DFT results

In experiments on Li2Se (Fm-3m), the formation enthalpy is -401.8 kJ/mol. According to BEEF-vdW, antifluorite Li2Se (Fm-3m) has an energy of formation of -1.29 eV/atom.
Experiment gives MgTi2O5 (Cmcm) a formation enthalpy of -2509.3 kJ/mol (298 K, solution calorimetry). At the SCAN level, karrooite (MgTi2O5) shows an energy of formation of -3.33 eV/atom.
At the revTPSS level, calcite-type FeBO3 (R-3c) shows an energy of formation of -1.79 eV/atom.
Experiment gives HfMo2 (Fd-3m) a formation enthalpy of -19.2 kJ/mol (powder, high-temperature direct synthesis calorimetry). According to rev-vdW-DF2, MgCu2-type HfMo2 has an energy of formation of -0.15 eV/atom.
At the PBEsol level, YCu2 (Imma) shows an energy of formation of -0.25 eV/atom.
At the RPBE level, O'3-NaNiO2 shows an energy of formation of -0.98 eV/atom.
Experimentally, WO2 (P21/c) has a formation enthalpy of -589.6 kJ/mol (298 K, Kubaschewski thermochemical tables). According to SCAN, monoclinic WO2 has an energy of formation of -2.04 eV/atom.
At the revTPSS level, Heusler Ni2VGa shows an energy of formation of -0.34 eV/atom.
According to HSEsol, Ti2AlN (P63/mmc) has an energy of formation of -1.35 eV/atom.
When ScAu2 (I4/mmm) is measured, the formation enthalpy is -250.2 kJ/mol, or -0.8644 eV/atom (high-temperature direct synthesis calorimetry). According to r2SCAN, ScAu2 (I4/mmm) has an energy of formation of -0.87 eV/atom.
At the MS2 level, Ba3Ta2Se9 (P21/c) shows an energy of formation of -1.36 eV/atom.
According to PBE0, K3Cr2P3S12 (P21/c) (remark: it relaxed far from the starting structure) has an energy of formation of -0.89 eV/atom.
Experiment gives CdTeO3 (phase not stated) a formation enthalpy of -645.6 kJ/mol, or -1.338 eV/atom (crystalline). At the r²SCAN0 level, β-CdTeO3 (Pnma) shows an energy of formation of -1.21 eV/atom.
At the revPBE+D3 level, ZrAu2 (I4/mmm) shows an energy of formation of -0.62 eV/atom.
According to LAK, K3NaSn3Se8 (P4/nbm) has an energy of formation of -0.89 eV/atom.
At the HSE06, corrected for spin-orbit coupling level, sillenite Bi12TiO20 shows an energy of formation of -1.16 eV/atom.
At the HSEsol level, LuAg2 (I4/mmm) shows an energy of formation of -0.34 eV/atom.
According to optB88-vdW, RbPb2Br5 (I4/mcm) has an energy of formation of -1.22 eV/atom.
In the lab, ScPt (Pm-3m) shows a formation enthalpy of -209.6 kJ/mol. According to PBE, B2 ScPt (Pm-3m) has an energy of formation of -1.22 eV/atom.
When Co2TiAl (Fm-3m) is measured, the formation enthalpy is -220 kJ/mol (powder, 298 K, high-temperature direct synthesis calorimetry). At the BEEF-vdW, with its ensemble's spread level, Heusler Co2TiAl (Fm-3m) shows an energy of formation of -0.60 eV/atom.
Measurements on UB4 (P4/mbm) find a formation enthalpy of -245.7 kJ/mol (298 K). According to r²SCAN, corrected for spin-orbit coupling, UB4 (P4/mbm) has an energy of formation of -0.57 eV/atom.
At the r2SCAN level, Li2In2GeSe6 (Cc) shows an energy of formation of -0.84 eV/atom.
According to MS2, cubic perovskite TlMnCl3 (Pm-3m) has an energy of formation of -1.20 eV/atom.
According to PBE, Ti2InC MAX phase has an energy of formation of -0.69 eV/atom.